* CsCd4Bi3 in No. 123, keeping the RbCd4Bi3 lattice: HSE06 computed band gap 0.00 eV
* CoPt2Al2 in Imm2: LDA computed band gap 0.00 eV
* Ti4Co3IrBi4 in P-43m: GGA-PBEsol computed band gap 0.70 eV
* A15 V3Pd in Pm-3n, +3.6% shear strain between [110] and [001]: vdW-DF2 computed band gap 0.00 eV; vs experiment: unstrained V3Pd (A15, Pm-3n): band gap 0 eV (a metal, no gap)
* Y2MnPt3Si4 in No. 115: LDA computed band gap 0.00 eV
* Pt5Sn2 in No. 123, +1% [110] uniaxial strain: HSE06 computed band gap 0.00 eV
* YSc4GaN6 in P3m1, on the lattice of YSc4InN6: TPSSh computed band gap 1.02 eV
* CsCaSbCl6 in P312: TASK computed band gap 4.63 eV
* InGa6P4Sb3 in Cm, +1% uniaxial strain along [010]: HSE06 computed band gap 0.80 eV
* MoTiGaC in No. 164: r²SCAN computed band gap 0.00 eV
* SnSi3 in P-4m2, on the lattice of GeSi3: HSE06 (remark: doubtful) computed band gap 0.29 eV
* Ga4B3As7 in No. 160, (0001) plane strained biaxially by +2%, remaining dimensions unchanged: GW (G₀W₀@r²SCAN) computed band gap 0.78 eV
* Hf4Te3SeH4I4 in No. 160: LDA computed band gap 1.34 eV
* GaAl3P3Bi in R3m: HISS+SOC computed band gap 0.75 eV
* Cu3Rh2PtNi2 in Cm: HSEsol computed band gap 0.00 eV
* LaSc6InN8 in C2/m: HSE06 computed band gap 0.65 eV
* CaReF6 in No. 148, -0.8% [0001] uniaxial strain: PBEsol+SOC (remark: doubtful: the cell may not be fully relaxed) computed band gap 1.18 eV
* AlBSb2 in No. 160, (10-10) plane strained biaxially by +2.25%, remaining dimensions unchanged: GGA-PBEsol computed band gap 0.00 eV
* BaAgAsS4 in I-4: SCAN computed band gap 2.09 eV
* PbGe3 in No. 115, -0.5% biaxial strain parallel to (110): HSE06 computed band gap 0.00 eV
* MnN2Se2 in No. 164, (0001) plane strained biaxially by +3%, remaining dimensions unchanged: HSE06 computed band gap 0.21 eV
* MoSi3C4 in No. 38, pressure: 6 GPa: HSE06 computed band gap 0.00 eV
* Sc2MnCuIn4 in No. 38: GGA-PBEsol computed band gap 0.00 eV
* Hg2Ga2S3Te in Pm: GGA-PBEsol computed band gap 0.00 eV
* MnFePtNi in No. 44: GGA-PBEsol computed band gap 0.00 eV
* La4Cd4SiGe3 in No. 5: LDA computed band gap 0.00 eV
* Nb2Se3 in No. 11, +1.2% biaxial strain parallel to (100): r²SCAN+SOC computed band gap 0.00 eV; vs experiment: unstrained Nb2Se3 (P21/m): band gap 0 eV (a metal, no gap)
* CuHg2AlSe4 in No. 8: HSE06 computed band gap 0.63 eV
* cesium hexafluoroscandate in No. 225: MVS computed band gap 7.69 eV
* cobalt(III) selenide in No. 11: AM05 computed band gap 0.00 eV
* InAl3BAs5 in No. 160, [11-20]–[1-100] shear strain: +2.25%: mBEEF computed band gap 0.00 eV
* BaCu4As2 in No. 166, +1.6% biaxial strain parallel to (0001): r²SCAN computed band gap 0.00 eV